C5H4O2N2 (P21): calculated and measured properties

### Volume
| source | value | notes |
|---|---|---|
| lab | 10.17 Å³/atom | 294 K, diffraction |
| r2SCAN+rVV10 | 9.33 Å³/atom | calculated |